formula  symmetry  system  theory  result  measured
SrC2-II  C2/c  -  r2SCAN+rVV10, harmonic  lowest zone-center optical phonon frequency from r2SCAN (imaginary modes shown as negative) 67 cm-1; r2SCAN frequency of the highest-lying Γ phonon before the LO-TO correction 1914 cm-1; lowest phonon frequency at cell-doubling wave vectors from r2SCAN (negative values denote imaginary modes) 44 cm-1; wavenumber of the largest imaginary mode at the r²SCAN level (written as negative, 0 if absent) 0 cm-1; maximum phonon frequency (r2SCAN) 1916 cm-1; ⟨ω$_{ph}$⟩ (r2SCAN) 385 cm-1  SrC2 (I4/mmm): highest zone-centre phonon = 1850 cm⁻¹ (powder)
Zr$_3$B$_2$ (zirconium boride)  P4/mbm  -  r²SCAN  ρ$_{calc}$ 6.44 g/cm³; decomposition energy ΔE$_d$ (compound minus competing phases) 154 meV/atom; cohesive energy E$_c$ 6.37 eV atom⁻¹; total density of states (TDOS) at E$_F$ 0.69 per eV per atom  -
GeSbSe4  P-1  -  r2SCAN+rVV10  V/N 28 Å³ per atom  -
NaSrSb (sodium strontium antimonide)  P$\bar{6}$2m  -  DD-RSH-CAM with spin-orbit coupling  calculated VBM–CBM gap 1.6 eV  -
MgHg$_2$CoTe$_4$ (magnesium mercury cobalt telluride)  I$\bar{4}$2m  -  r2SCAN+rVV10  ρ$_{calc}$ 6.44 g/cm³; decomposition energy ΔE$_d$ (compound minus competing phases) 66 meV/atom; cohesive energy E$_c$ 2.60 eV atom⁻¹  -
Ca$_2$MgP$_2$ (calcium magnesium phosphide)  Cmc2$_1$  -  r²SCAN  bulk modulus B$_0$ 53 GPa  -
PdB$_3$ (palladium boride)  P$\bar{1}$  -  r²SCAN  E$_f$ 0.0 eV atom⁻¹  -
Cu$_2$TiO$_5$ (copper titanium oxide)  P2$_1$/m  -  r²SCAN  magnetization M 0.0 μB per atom  -
Ti6Fe4GeC6As  Pmm2  -  r²SCAN  maximum on-site magnetic moment 2.17 μB; volume magnetization μ$_{0M}$ 0.00 T; magnitude of the spin polarisation of the Fermi-level density of states 0.00 %; energetic preference for ferromagnetism over the lowest-lying alternative ordering -61 meV per magnetic atom  -
NaAlTe2  I-42d  -  diffusion Monte Carlo on cohesion (with LDA's fixed nodes, against r2SCAN)  DMC correction to the cohesive energy 0.10 eV atom⁻¹  -
Mo2B2O9  P21/c  -  r²SCAN  magnetization M 0.0 μB per atom  -
Re$_5$Os$_4$B (rhenium osmium boride)  P$\bar{6}$m2  no spin  r²SCAN  ρ$_{calc}$ 20.81 g/cm³; cohesive energy E$_c$ 7.61 eV atom⁻¹; total density of states (TDOS) at E$_F$ 0.489 per eV per atom  -
La$_3$NiBSe$_7$  P6$_3$  -  r²SCAN  shear modulus G 28 GPa; modulus of elasticity 72 GPa  -
AcMgAgSb2  P3m1  -  r2SCAN+rVV10  magnetization M 0.0 μB per atom  -
Mn$_2$MoO$_6$ (manganese molybdenum oxide)  P$\bar{3}$1m  -  r2SCAN+U  maximum on-site magnetic moment 4.00 μB; volume magnetization μ$_{0M}$ 0.00 T; energetic preference for ferromagnetism over the lowest-lying alternative ordering -27 meV per magnetic atom  -
LaCdBiO  P4/nmm  -  r²SCAN  V/N 24 Å³ per atom  -
TiWO$_5$ (titanium tungsten oxide)  P4$_2$/mnm  -  r2SCAN+rVV10  ρ$_{calc}$ 6.53 g/cm³; decomposition energy ΔE$_d$ (compound minus competing phases) 104 meV/atom; cohesive energy E$_c$ 6.61 eV atom⁻¹  -
Li$_6$Ni$_2$CuN$_3$ (lithium nickel copper nitride)  P$\bar{3}$m1  -  r²SCAN  shear modulus G 46 GPa; modulus of elasticity 115 GPa  -
calcium manganite  Cmcm  -  r²SCAN  bulk modulus B$_0$ 179 GPa  CaMnO3 (orthorhombic perovskite, Pnma): bulk modulus = 154.4 GPa (powder, energy-dispersive XRD under pressure)
Ca$_2$Hf$_7$O$_{16}$ (calcium hafnium oxide)  R$\bar{3}$  -  r²SCAN  shear modulus G 99 GPa; modulus of elasticity 254 GPa  -
Bi$_2$Te$_2$O$_7$  C2/m  -  r²SCAN  shear modulus G 21 GPa; modulus of elasticity 52 GPa  -
TiWC2  R-3m  -  r²SCAN  shear modulus G 229.5 GPa; modulus of elasticity 557 GPa  -
Cu$_3$CdSbS$_5$  P$\bar{4}$  -  r2SCAN+rVV10  ρ$_{calc}$ 4.81 g/cm³; decomposition energy ΔE$_d$ (compound minus competing phases) 32 meV/atom; cohesive energy E$_c$ 3.58 eV atom⁻¹; total density of states (TDOS) at E$_F$ 0.11 per eV per atom  -
Y2ThFeC3  P4/mmm  -  r²SCAN  maximum on-site magnetic moment 2.11 μB; volume magnetization μ$_{0M}$ 0.00 T; magnitude of the spin polarisation of the Fermi-level density of states 0.00 %; energetic preference for ferromagnetism over the lowest-lying alternative ordering -6 meV per magnetic atom  -